Calculations on skutterudite CeOs4P12 with r²SCAN+D3 (remark: in its own antiferromagnetic order) yield a net magnetic moment μ of 0.00 μ_B/atom.
With optB86b-vdW, we obtain for spinel FeV2O4 a cell volume per atom of 10.4 Å³ per atom. In experiments on it, the volume is 10.79 Å³/atom (diffraction).
Calculations on cubic perovskite TlMnCl3 (Pm-3m) with PBE0 (remark: in its own antiferromagnetic order) yield a net magnetic moment μ of 0.00 μ_B/atom.
Calculations on ThOTe (P4/nmm) (on the r2SCAN structure) with DD-r²SCANH with spin-orbit coupling (remark: it relaxed far from the starting structure) yield a theoretical Eg of 1.37 eV. Experiment gives it an optical gap of 1.45 eV (at an unstated temperature, by optical absorption, on a single crystal).